Simulation summary

HISS predicts that VCl2 (C2/m) has a computed VBM–CBM gap of 5.43 eV. GGA-PBEsol gives RbVOBr4 (C2, #5) a compression modulus of 8 GPa. WC gives ordered Mg0.25Zn0.75S (P-43m, #215) a computed VBM–CBM gap of 2.21 eV. In the lab, Mg0.25Zn0.75S (alloy, P63mc) shows a band gap of 3.95 eV (film, 300 K, optical transmission). r²SCAN predicts that LaB2C2 (P4/mbm) has a near-Fermi-level density of states (DOS, window half-width ≈ 0.2 eV) of 0.185 states/eV per atom.